First-principles data

crystal	symmetry	system	experiment	method	remark	result
RbNiSbF$_6$	P3	-	-	DFT (LDA)	-	calculated energy gap 1.10 eV
VCo$_2$	Immm	-	-	DFT (r2SCAN)	doubtful	average volume per atom 11.4 A^3/atom
SrSb$_2$	P2$_1$/m	-	-	r²SCAN-L	-	average volume per atom 32.5 A^3/atom
Ga$_3$Al$_3$P$_2$Sb$_4$	P3m1	+1.5% uniaxial strain along [11-20]	-	DFT (r2SCAN)	-	calculated energy gap 0.00 eV
ZrV2O	Cmmm	-	-	PET-OMat-S (machine-learned potential)	-	average volume per atom 15.0 A^3/atom
Cs2Na2PoTe	Imma	-	-	DFT-PBEsol	-	relative permittivity ε$_r$ (electronic contribution, averaged over directions) 4.734; orientationally averaged refractive index in the long-wavelength limit 2.176
Sr$_2$PdPtSb$_2$	Pc	on the lattice of Sr2PdPtAs2	-	rev-vdW-DF2	-	mean density of states in a window of roughly ±0.4 eV centred on E$_F$ 0.399 states/eV per atom
WGe	P2$_1$3	-	-	HSEsol	-	mean density of states in a window of roughly ±0.2 eV centred on E$_F$ 0.454 states/eV per atom
Pt$_2$AgZn	P4/mmm	-	-	BLYP	doubtful	mean carrier speed at the Fermi energy 9.069 10⁵ m/s
Be$_2$ZnCdSe$_4$	I$\bar{4}$	-	-	PET-OMAD-S (machine-learned potential)	-	polycrystalline transverse sound velocity 2.514 km s⁻¹; Debye temperature from elastic constants 304.6 K
ZnO$_2$	Pa$\bar{3}$	+2% biaxial strain in the (001) plane	ZnO2 (Pa-3): band gap = 4.6 eV (nanostructure, optical absorption)	AM05	-	calculated energy gap 2.18 eV
LaCu2InO4	P-3m1	-1.5% biaxial strain in the (0001) plane	-	DFT-PBEsol	-	calculated direct band gap 0.651 eV